r2SCAN+U predicts that the barium manganese chromium oxide BaMnCrO6 in P21/m has a mass per unit volume of 4.13 g cm⁻³ and a decomposition energy (negative if stable) of 70 meV/atom.
PET-MAD, harmonic, on a structure that the potential relaxed and DFT didn't gives Ba2O(O2) in I41/amd a frequency of the softest zone-centre optic mode with a machine-learning interatomic potential (negative when imaginary) of 66 cm⁻¹, a highest Γ-point phonon frequency without LO-TO splitting (machine-learning potential) of 928 cm⁻¹, a MLIP-predicted frequency of the softest cell-doubling mode (negative for an unstable mode) of 49 cm⁻¹, a largest imaginary phonon frequency from a machine-learning potential (given as negative, 0 if none) of 0 cm⁻¹, a highest phonon frequency from a machine-learned interatomic potential of 940 cm⁻¹ and a mean phonon frequency ⟨ω⟩ (MLIP) of 221 cm⁻¹.
r²SCAN gives ordered In1.5Ga0.5O3 in Ia-3 an average volume per atom of 12.3 Å3/atom.
r²SCAN gives Zn2PN3 in P63mc a bulk modulus B0 of 181 GPa.
r2SCAN+rVV10 predicts that the bismuth scandium fluoride BiSc2F3 in C2/m has a magnetic moment of 0.00 Bohr magnetons per atom.
r²SCAN predicts that Cu2RuO6 in P42/mnm has a formation energy of -0.69 eV atom⁻¹.
r2SCAN+rVV10 gives ScAg2Ga in Fm-3m a magnetic moment of 0.00 Bohr magnetons per atom.
r2SCAN+U predicts that the potassium vanadium oxide K3V2O6 in I4/mmm has a calculated min. direct gap of 0.99 eV.
r2SCAN+U predicts that the hafnium molybdenum oxide HfMoO4 in P-4m2 has an average volume per atom of 10.5 Å3/atom.
r2SCAN+U predicts that SrTiO2 in R-3 has a formation energy of -2.69 eV atom⁻¹.
r2SCAN+U predicts that Na8ZnMn2O3F8 in Cm has a bulk modulus B0 of 64 GPa.
r²SCAN predicts that the thallium ruthenium oxide TlRuO4 in P-1 has a formation energy of -0.94 eV atom⁻¹.
r²SCAN predicts that the lithium scandium chromium silicide LiScCr2Si2 in P4mm has a calculated Eg of 0.00 eV.
r2SCAN+U predicts that the nickel oxide NiO in P63/mmc has an average volume per atom of 9.2 Å3/atom. Experiment gives NiO (Fm-3m) a volume of 9.08 Å³/atom (diffraction).
vdW-DF3-opt2 predicts that Ge3As2Te6 in R-3m has a calculated min. direct gap of 0.28 eV.
r²SCAN predicts that Mg3MnCoNi intermetallic in F-43m has a bulk modulus B0 of 67 GPa.